Simulation summary

Calculations on HfGeO4 (P-421m, No. 113) (+2.4% biaxial strain in the (001) plane) with PBEsol yield a lowest optical phonon frequency at Γ (imaginary shown as negative) of 104.6 cm⁻¹, a mean clamped-ion dielectric constant of 4.752, an isotropically averaged refractive index n(λ → ∞) of 2.180 and an optical birefringence (extraordinary minus ordinary) of 0.116.

Calculations on half-Heusler CoTiSb with GW (G0W0@PBE) yield a calculated min. direct gap of 1.961 eV.

With r2SCAN+D3(BJ), we obtain for SnZrSSe3 (P3m1, No. 156) (+2.4% biaxial strain in the (0001) plane) a conduction-band effective mass of 0.46 m_e.

With GW (G0W0@PBE), we obtain for GeTiO4 (P-4m2, No. 115) (on the lattice of GeSnO4) a calculated min. direct gap of 2.543 eV.

When unstrained Ge (Fd-3m) is measured, the volume is 22.63 Å³/atom (298 K, diffraction). Calculations on 2H-Ge (-1% biaxial strain in the (0001) plane) with PBE yield a V/N of 23.5 Å³/atom.

When SnO2 (tetragonal, P42/mnm) is measured, the formation enthalpy is -577.6 kJ/mol (298.15 K). With PBE, we obtain for SnO2 (R32, No. 155) (remark: doubtful) a formation energy of -1.26 eV per atom.

Calculations on TiSnBa2O6 (Fm-3m, No. 225) with GW (G0W0@PBEsol) yield a calculated min. direct gap of 4.374 eV.

With MACE-MPA-0 (machine-learned potential), we obtain for Nb2TaCN2 (C2/m, No. 12) (at 4 GPa) a V/N of 11.0 Å³/atom.

With Stillinger-Weber (force field), we obtain for Zn6Hg2S7Se (P3m1, No. 156) (+2% biaxial strain in the (11-20) plane, other dimensions held) a ΔE vs. the undeformed cell of 9.178 meV/atom and an avg. in-plane stress (+ = tension) of 3.214 GPa.

With MACE-MPA-0 (machine-learned potential), we obtain for FePtNi2 (C2/m) a K0 of 199 GPa.

Calculations on pre-perovskite PbTiO3 (I4/m) (+3% biaxial strain in the (001) plane, other dimensions held) with CHGNet 0.3.0 (machine-learned potential) yield a ΔE vs. the undeformed cell of 5.331 meV/atom and an avg. in-plane stress (+ = tension) of 1.618 GPa.

Calculations on VNb3B4 (Pm, No. 6) with PBEsol yield an average DOS within approximately ±0.2 eV of the Fermi level of 0.251 states/eV per atom.

Calculations on CuGaInO4 (R3m, No. 160) with PBE yield a calculated bandgap energy of 0.00 eV.

Calculations on W3Ta3N4 (P4mm, No. 99) (+1% uniaxial strain along [110], other dimensions held) with SCAN yield an average DOS within approximately ±0.2 eV of the Fermi level of 0.281 states/eV per atom.

With PBE, we obtain for Pb4S2SeTe (Cmmm, No. 65) a calculated bandgap energy of 0.22 eV.

With GW (G0W0@PBE), we obtain for ordered Ge0.5Si0.5O2 (Cmmm, No. 65) a calculated min. direct gap of 5.543 eV.

Calculations on Sn2CaCdCu4S8 (P-42m, No. 111) with PET-OMat-S (machine-learned potential) yield a V/N of 22.2 Å³/atom.

Calculations on SnPb2S3 (I4/mmm) (+1.5% uniaxial strain along [001]) with PBE yield a unit-cell parameter a of 4.209 Å, a lattice constant c of 18.15 Å, a theoretical density of 6.501 g/cm3, an avg. NN distance rNN of 2.967 Å, a shortest S–neighbor distance in the first coordination shell of 2.957 Å and a maximum distance from S to its first-shell neighbors of 3.115 Å.

With LDA, we obtain for GePN3 (Amm2, No. 38) a lowest optical phonon frequency at Γ (imaginary shown as negative) of -108.7 cm⁻¹.

With optB88-vdW, we obtain for Bi2LaCaO6 (Fm-3m, No. 225) (on the lattice of CaLaTi2O6) a calculated bandgap energy of 0.00 eV.

With r2SCAN+D3(BJ), we obtain for PtHfS4 (P2/m, No. 10) (+1.5% biaxial strain in the (100) plane, other dimensions held) a calculated bandgap energy of 0.98 eV.

Calculations on ordered Zr0.75Ti0.25O2 (Amm2, No. 38) (at 12 GPa) with r2SCAN (remark: doubtful) yield a conduction-band effective mass of 1.33 m_e.

Calculations on SnZrPb2O6 (P4/mmm, No. 123) with HSE06@PBE yield a calculated bandgap energy of 3.61 eV.

Calculations on beta-Ge3N4 (P63/m, No. 176) (+1.5% biaxial strain in the (0001) plane, other dimensions held) with PET-MAD-S 1.6 (machine-learned potential) yield a ΔE vs. the undeformed cell of 7.635 meV/atom and an avg. in-plane stress (+ = tension) of 6.417 GPa.